Computed values

| compound | symmetry | experiment | method | volume [Å³ per atom] |
|---|---|---|---|---|
| TaS2 | Pa-3 | TaS2 (Fmm2): volume 35.06 Å³/atom (diffraction) | rev-vdW-DF2 | 19 |